Simulation summary

When Ga8SnGeO16 (P-1) is calculated with GFN1-xTB (tight binding), the shear modulus (Hill average) is 49.54 GPa, the Young's modulus (Hill average) is 129.1 GPa, the Poisson's ratio (Hill average) is 0.302, the longitudinal speed of sound in a polycrystal is 5.605 km/s, the transverse speed of sound in a polycrystal is 2.982 km/s and the elastic Debye temperature is 439.2 K.
When RuCu4Al7 (Pmmm) is calculated with MACE-MPA-0 (machine-learned potential), the shear modulus (Hill average) is 51.29 GPa and the Young's modulus (Hill average) is 132.5 GPa.
When orthorhombic RuCoNi₂Si₈ (Cmmm, #65) is calculated with GFN1-xTB (tight binding), the shear modulus (Hill average) is 15.51 GPa, the Young's modulus (Hill average) is 44.67 GPa, the Poisson's ratio (Hill average) is 0.440, the longitudinal speed of sound in a polycrystal is 5.541 km/s, the transverse speed of sound in a polycrystal is 1.818 km/s and the elastic Debye temperature is 250.9 K.
We ran PBE on HgMgTe2 (P63mc) and found that its shear modulus (Hill average) is 12.21 GPa, its Young's modulus (Hill average) is 32.70 GPa, its elastic constant C11 is 53.12 GPa, its elastic constant C12 is 28.54 GPa and its elastic constant C13 is 21.77 GPa.
When tetragonal ordered KTa₀.₅Nb₀.₅O₃ (P4/mmm, #123) is calculated with SevenNet-0 (machine-learned potential), the shear modulus (Hill average) is 106.8 GPa, the Young's modulus (Hill average) is 266.4 GPa, the energy relative to the Pmm2 structure is 2.74 meV/atom, the Poisson's ratio (Hill average) is 0.248, the longitudinal speed of sound in a polycrystal is 7.523 km/s and the transverse speed of sound in a polycrystal is 4.357 km/s.
When In6P5As (Cm) is calculated with PET-OMAD-S (machine-learned potential), the shear modulus (Hill average) is 30.73 GPa, the Young's modulus (Hill average) is 79.31 GPa, the Poisson's ratio (Hill average) is 0.290, the Vickers hardness (empirical estimate) is 4.640 GPa, the longitudinal speed of sound in a polycrystal is 4.600 km/s and the transverse speed of sound in a polycrystal is 2.500 km/s.
When Janus SnSSe (P3m1, #156) is calculated with rev-vdW-DF2, the shear modulus (Hill average) is 19.64 GPa, the Young's modulus (Hill average) is 49.20 GPa, the elastic constant C11 is 108.0 GPa, the elastic constant C12 is 30.01 GPa and the elastic constant C13 is 14.97 GPa.
We ran Stillinger-Weber (force field) on monoclinic Cd₆Se₅Te (Cm, #8) and found that its shear modulus (Hill average) is 28.59 GPa, its Young's modulus (Hill average) is 72.32 GPa, its Poisson's ratio (Hill average) is 0.265, its longitudinal speed of sound in a polycrystal is 3.932 km/s, its transverse speed of sound in a polycrystal is 2.224 km/s and its elastic Debye temperature is 240.6 K.
We ran SevenNet-0 (machine-learned potential) on Na5FBr4 (I4/mmm) and found that its shear modulus (Hill average) is 9.71 GPa, its Young's modulus (Hill average) is 25.58 GPa, its elastic constant C11 is 31.62 GPa, its elastic constant C12 is 21.37 GPa, its elastic constant C13 is 13.56 GPa and its elastic constant C33 is 49.82 GPa.
When monoclinic Ca₆AuMg (C2/m, #12) is calculated with PET-OMAD-S (machine-learned potential), the shear modulus (Hill average) is 11.86 GPa and the Young's modulus (Hill average) is 30.14 GPa.
When Cu3Au-type Pt₃Cd is calculated with MACE-MPA-0 (machine-learned potential), the shear modulus (Hill average) is 58.03 GPa, the Young's modulus (Hill average) is 156.4 GPa, the elastic constant C11 is 220.6 GPa, the elastic constant C12 is 145.7 GPa, the elastic constant C44 is 77.83 GPa and the Poisson's ratio (Hill average) is 0.347.
When Ti3ZrNb2N6 (P3m1) is calculated with PET-OMat-S (machine-learned potential), the shear modulus (Hill average) is 129.0 GPa, the Young's modulus (Hill average) is 332.7 GPa, the elastic constant C11 is 416.6 GPa, the elastic constant C12 is 155.2 GPa, the elastic constant C13 is 209.8 GPa and the elastic constant C33 is 394.8 GPa.
When Ru2Ir5Co5 (P3m1) is calculated with PET-OMat-S (machine-learned potential), the shear modulus (Hill average) is 127.8 GPa, the Young's modulus (Hill average) is 326.0 GPa, the elastic constant C11 is 450.5 GPa, the elastic constant C12 is 148.9 GPa, the elastic constant C13 is 137.0 GPa and the elastic constant C33 is 427.8 GPa.
When HfZn (Pm-3m) is calculated with WC, the shear modulus (Hill average) is 52.07 GPa, the Young's modulus (Hill average) is 137.6 GPa, the elastic constant C11 is 161.0 GPa, the elastic constant C12 is 112.2 GPa, the elastic constant C44 is 86.01 GPa and the Poisson's ratio (Hill average) is 0.321.
When cubic CoNiAl₂ (Fm3̄m, #225) is calculated with MACE-MPA-0 (machine-learned potential), the shear modulus (Hill average) is 82.98 GPa, the Young's modulus (Hill average) is 215.3 GPa, the elastic constant C11 is 239.4 GPa, the elastic constant C12 is 145.7 GPa, the elastic constant C44 is 121.6 GPa and the Poisson's ratio (Hill average) is 0.297.
We ran SevenNet-0 (machine-learned potential) on trigonal Mg₃S₂Te (P3m1, #156) and found that its shear modulus (Hill average) is 16.61 GPa, its Young's modulus (Hill average) is 44.12 GPa, its elastic constant C11 is 70.42 GPa, its elastic constant C12 is 33.11 GPa, its elastic constant C13 is 26.48 GPa and its elastic constant C33 is 72.11 GPa.
When orthorhombic MnPtNi₂ (Pmm2, #25) is calculated with SevenNet-0 (machine-learned potential), the shear modulus (Hill average) is 37.08 GPa, the Young's modulus (Hill average) is 102.5 GPa, the Poisson's ratio (Hill average) is 0.382, the longitudinal speed of sound in a polycrystal is 3.996 km/s, the transverse speed of sound in a polycrystal is 1.744 km/s and the elastic Debye temperature is 252.6 K.
In the lab, CoF2 (P42/mnm) shows a shear modulus of 39.22 GPa (rutile, 298 K, Hill average from single-crystal elastic constants, resonance), an ordered moment of 2.57 μB (for Co, at a low temperature), a Poisson's ratio of 0.347 (rutile, 298 K, Hill average from single-crystal elastic constants, ultrasonic pulse) and a longitudinal speed of sound of 5.916 km/s (rutile, 298 K, isotropic Hill average from single-crystal elastic constants, ultrasonic pulse). We ran r2SCAN on rutile-type CoF₂ and found that its shear modulus (Hill average) is 36.42 GPa, its Young's modulus (Hill average) is 99.21 GPa, its largest spin moment on one atom is 2.742 μB, its Poisson's ratio (Hill average) is 0.362 and its longitudinal speed of sound in a polycrystal is 6.012 km/s.
We ran PET-OMat-S (machine-learned potential) on tetragonal Mn₃Co₃Ni₂N₂ (P4̄m2, #115) and found that its shear modulus (Hill average) is 78.86 GPa, its Young's modulus (Hill average) is 190.7 GPa, its elastic constant C11 is 270.7 GPa, its elastic constant C12 is 58.88 GPa, its elastic constant C13 is 32.96 GPa and its elastic constant C33 is 204.8 GPa.
When trigonal CaMg₂Bi₂ (P3̄m1, #164) (on the lattice of CaMg2Sb2) is calculated with PBE, the shear modulus (Hill average) is 25.23 GPa, the Young's modulus (Hill average) is 63.78 GPa, the elastic constant C11 is 80.85 GPa, the elastic constant C12 is 33.00 GPa and the elastic constant C13 is 27.09 GPa.
We ran r2SCAN on trigonal Ge₅Si (P3̄m1, #164) and found that its shear modulus (Hill average) is 58.59 GPa, its Young's modulus (Hill average) is 139.9 GPa, its elastic constant C11 is 162.1 GPa, its elastic constant C12 is 38.57 GPa and its elastic constant C13 is 28.12 GPa.
When tetragonal LiMgBi (P4/nmm, #129) is calculated with PET-OMat-S (machine-learned potential), the shear modulus (Hill average) is 16.62 GPa, the Young's modulus (Hill average) is 43.19 GPa, the elastic constant C11 is 60.21 GPa, the elastic constant C12 is 29.70 GPa, the elastic constant C13 is 21.38 GPa and the elastic constant C33 is 58.36 GPa.
When tetragonal ordered Ga₀.₅Al₀.₅N (P4̄m2, #115) is calculated with PBEsol, the shear modulus (Hill average) is 112.2 GPa, the Young's modulus (Hill average) is 282.4 GPa, the elastic constant C11 is 382.2 GPa, the elastic constant C12 is 51.71 GPa and the elastic constant C13 is 153.7 GPa.
We ran MACE-MPA-0 (machine-learned potential) on rhombohedral Zr₄NbN₅ (R3̄m, #166) and found that its shear modulus (Hill average) is 114.6 GPa, its Young's modulus (Hill average) is 299.6 GPa, its elastic constant C11 is 401.6 GPa, its elastic constant C12 is 172.0 GPa, its elastic constant C13 is 201.3 GPa and its elastic constant C33 is 385.8 GPa.